Computed values

vdW-DF-cx predicts that Cr2GaC (P63/mmc) has a mean atomic volume of 10.9 Å³ per atom.
BEEF-vdW predicts that LaRh (Cmcm, orthorhombic) has a mean atomic volume of 24.4 Å³ per atom.
Measurements on RbBO2 (R-3c) find a volume of 16.12 Å³/atom (293 K, diffraction). revPBE+D3 predicts that RbBO2 (R-3c) has a mean atomic volume of 16.6 Å³ per atom.
When VCo3 (P6/mmm) is measured, the volume is 11.21 Å³/atom (diffraction). MACE-MPA-0 (a learned potential that was trained on PBE), at its own relaxed structure and not DFT's gives VCo3 (P6_3/mmc, hexagonal) a mean atomic volume of 11.0 Å³ per atom.